First-principles data

At the r2SCAN meta-GGA level, MgNiO3 (R-3) (no spin) shows a calculated density of 4.68 g cm⁻³ and a cohesive energy per atom of 4.72 eV per atom. According to r²SCAN+rVV10, AuBiK<sub>2</sub> (Cmcm, #63) has a volume per atom of 34.4 Å³/atom. According to r2SCAN meta-GGA, Li2Co(SO4)F2 (P-1) has a largest atom-resolved magnetic moment of 2.58 Bohr magnetons, a μ<sub>0M</sub> of 0.00 T and a ferromagnetic stabilization energy relative to the lowest competing magnetic order of -4 meV per magnetic atom. At the HSE06 hybrid DFT level, B<sub>2</sub>Ba<sub>4</sub>N<sub>4</sub>O (C2/m, #12) shows a calculated smallest valence-to-conduction band separation at the same k-point of 2.19 eV. According to r²SCAN+rVV10, Li<sub>2</sub>PdTe<sub>2</sub> (P-3m1, #164) has an enthalpy of formation of -0.58 eV per atom. According to r2SCAN meta-GGA, EuSiZn (P6<sub>3</sub>/mmc, #194) has a calculated density of 6.18 g cm⁻³, an energy relative to competing phases of -53 meV atom⁻¹, a cohesive energy per atom of 3.35 eV per atom and a DOS at the Fermi level of 0.65 per eV per atom. At the r2SCAN meta-GGA level, O<sub>7</sub>P<sub>2</sub>Tc (C2/c, #15) shows an enthalpy of formation of -2.13 eV per atom. According to r2SCAN meta-GGA, Ag<sub>3</sub>F<sub>6</sub>Li (R-3, #148) has a volume per atom of 12.6 Å³/atom. At the PBE+D3 level, SiF<sub>4</sub> (silicon tetrafluoride) (I-43m, #217) shows a volume per atom of 16.9 Å³/atom. In the lab, it shows a volume of 15.83 Å³/atom (diffraction). At the r2SCAN meta-GGA level, BiCl<sub>2</sub>LaSr (P3m1, #156) shows an enthalpy of formation of -2.12 eV per atom. At the r²SCAN+rVV10 level, BCsSe<sub>3</sub> (P2<sub>1</sub>/c, #14) shows a calculated density of 4.48 g cm⁻³, an energy relative to competing phases of -11 meV atom⁻¹ and a cohesive energy per atom of 3.74 eV per atom. According to r²SCAN+rVV10, Mg3NiO4 (Pm-3m) has a volume per atom of 9.1 Å³/atom. According to HSE06 hybrid DFT, Bi<sub>2</sub>I<sub>6</sub>Sn<sub>3</sub> (R-3m, #166) has a calculated smallest valence-to-conduction band separation at the same k-point of 0.60 eV. At the r2SCAN meta-GGA level, KNdO<sub>2</sub> (R-3m, #166) shows an enthalpy of formation of -2.85 eV per atom. At the r²SCAN linear response, Monte Carlo level, CrO<sub>6</sub>OsSr<sub>2</sub> (Pmma, #51) shows an antiferromagnetic ordering temperature T_N from linear-response exchange parameters of 527 K. At the HSE06 hybrid DFT level, Ag3Te4Cl (R3m) shows a calculated smallest valence-to-conduction band separation at the same k-point of 1.24 eV.